compound & space group & case & method & remark & result & experiment \\
\hline
FeCu$_{2}$Ga$_{4}$ & I4/mmm & ε$_{biax}$ = -3% in the (100) plane & MACE-MPA-0 (machine-learned potential) & without LO-TO splitting & highest optical phonon frequency at Γ 291 cm^-1 & - \\
CaScZn$_{4}$ & Pmmm & ε$_{biax}$ = -1% in the (001) plane & r²SCAN & - & mean atomic volume 18.5 Å³/atom & - \\
BaRhGeSi$_{2}$ & I4mm & - & PBEsol & - & mean atomic volume 19.4 Å³/atom & - \\
Cd$_{3}$HgS$_{3}$Se & Amm2 & - & r²SCAN0 & - & calculated bandgap 2.24 eV & - \\
Sr3AsFBr2 & P4/mmm & - & PBEsol & - & bulk elastic modulus 34 GPa & - \\
Cu3S2 & R32 & - & vdW-DF3-opt2 & - & mean atomic volume 14.9 Å³/atom & - \\
BaNiF$_{6}$ & R$\bar{3}$m & - & r²SCANh & - & mean atomic volume 13.3 Å³/atom & - \\
SrSnO$_{3}$ & Pm$\bar{3}$m & external pressure of 10 GPa & r²SCAN & without LO-TO splitting & highest optical phonon frequency at Γ 785 cm^-1 & - \\
WTi$_{2}$S$_{5}$Te & P3m1 & - & LDA & - & mean atomic volume 18.3 Å³/atom & - \\
SrMgZn$_{2}$ & R3m & - & r²SCAN+D3(BJ) & - & mean atomic volume 24.7 Å³/atom & - \\
TaNbPd$_{10}$ & C2/m & - & PET-OMat-S (machine-learned potential) & - & lowest optical phonon frequency at Γ (imaginary shown as negative) 70.25 cm^-1 & - \\
LuPd$_{2}$Ge$_{2}$ & I4/mmm & - & r²SCAN & - & density of states within about 0.2 eV of the Fermi energy 0.469 states/eV per atom; Drude ħω_p (rms average over x, y and z) 5.590 eV; intraband plasma frequency ω$_{p}$ (E ∥ ab) 4.696 eV; Drude ħω_p (c-axis component) 7.047 eV; bulk resistivity × MFP, directional mean 11.39 10⁻¹⁶ Ω m²; resistivity–mean free path product in the basal plane 15.21 10⁻¹⁶ Ω m² & - \\
SrCaBi2O6 & R3 & - & DSH & - & calculated bandgap 4.32 eV & - \\
AuAg2Sn & P3m1 & - & r²SCAN & - & second-order elastic constant C$_{44}$ -7.42 GPa; Drude ħω_p (rms average over x, y and z) 8.386 eV; intraband plasma frequency ω$_{p}$ (E ∥ ab) 8.831 eV; Drude ħω_p (c-axis component) 7.415 eV; bulk resistivity × MFP, directional mean 9.426 10⁻¹⁶ Ω m²; resistivity–mean free path product in the basal plane 8.398 10⁻¹⁶ Ω m² & - \\
Ga3Al3Sb5As & P3m1 & - & PET-MAD-S 1.6 (machine-learned potential) & - & lowest optical phonon frequency at Γ (imaginary shown as negative) 30.90 cm^-1; orientation-averaged phonon thermal conductivity at 300 K 25.37 W/(m K); lattice thermal conductivity perpendicular to the c axis at 300 K 29.13 W/(m K); κ$_{L}$ along the c axis at 300 K 17.85 W/(m K); κ$_{l}$,avg (300 K, no isotope scattering) 25.77 W/(m K) & - \\
Ge8SSe3Te4 & R-3m & - & PBEsol & - & formation energy per atom -0.15 eV atom⁻¹ & - \\
SrPtTeO6 & P312 & -4.5% biaxial strain in the (0001) plane, other dimensions held & r²SCAN & - & lowest optical phonon frequency at Γ (imaginary shown as negative) 147.1 cm^-1; mean clamped-ion dielectric constant 3.956; n$_{∞}$ (orientational average) 1.989; birefringence (n$_{e}$ − n$_{o}$) -0.301 & - \\
Ba$_{2}$CdF$_{6}$ & P$\bar{3}$m1 & - & SevenNet-0+D3(BJ) (machine-learned potential) & - & G$_{VRH}$ 27.05 GPa; isotropic Young's modulus in the Voigt–Reuss–Hill (VRH) scheme 71.31 GPa; second-order elastic constant C$_{11}$ 87.69 GPa; second-order elastic constant C$_{12}$ 40.17 GPa; second-order elastic constant C$_{13}$ 58.47 GPa; second-order elastic constant C$_{33}$ 115.7 GPa & - \\
hafnon (HfSiO$_{4}$) & - & ε$_{biax}$ = -2% in the (110) plane & PBEsol & - & lowest optical phonon frequency at Γ (imaginary shown as negative) 120.8 cm^-1 & - \\
KCdSbCl$_{6}$ & P312 & - & HSE06 & without LO-TO splitting & highest optical phonon frequency at Γ 250 cm^-1 & - \\
CdZn$_{3}$S$_{3}$Se & R3m & - & r²SCAN & - & formation energy per atom -0.89 eV atom⁻¹ & - \\
Sc2HfNbO & P4/mmm, No. 123 & - & r²SCAN & doubtful & c-axis lattice parameter 4.544 Å & - \\
D022 TaPd$_{3}$ & - & +3.6% strain along [100], no Poisson relaxation & HSE06 & - & density of states within about 0.2 eV of the Fermi energy 0.286 states/eV per atom; mean magnitude of the group velocity on the Fermi surface 6.638 10⁵ m/s; strain energy per atom 17.75 meV atom⁻¹; axial stress under uniaxial loading (tensile positive) 10.04 GPa & - \\
MgCdHg2Se4 & I-42m & - & LDA & - & lowest optical phonon frequency at Γ (imaginary shown as negative) 13.64 cm^-1 & - \\
AgCd2InS4 & I-42m & at 3 GPa & TASK & - & calculated bandgap 2.07 eV & - \\
WFe3Si2 & P4/mmm & - & HSE06 & without LO-TO splitting & highest optical phonon frequency at Γ 479 cm^-1 & - \\
B20 NiSi & P213 & +1.2% uniaxial strain along [001] & PET-MAD-S 1.6 (machine-learned potential) & without LO-TO splitting & highest optical phonon frequency at Γ 385 cm^-1 & NiSi (Pnma): highest zone-centre phonon 398 cm⁻¹ (film, Raman scattering at room temperature) \\
hollandite TiO2 & I4/m & - & EV93 & - & calculated bandgap 2.79 eV & TiO2 (phase not stated): band gap 3.2 eV (pure) \\
LaTiNi$_{2}$Ge$_{2}$ & P$\bar{3}$m1 & - & MACE-MPA-0 (machine-learned potential) & without LO-TO splitting & highest optical phonon frequency at Γ 212 cm^-1 & - \\
CaYGaSi & Amm2 & - & mBEEF & - & density of states within about 0.2 eV of the Fermi energy 0.571 states/eV per atom & - \\
CaRhMnSi2 & I-4m2 & - & PBEsol & - & mean atomic volume 16.1 Å³/atom & - \\
NaAg$_{4}$Br$_{5}$ & I4/mmm & - & vdW-DF-C09 & - & mean atomic volume 23.2 Å³/atom & - \\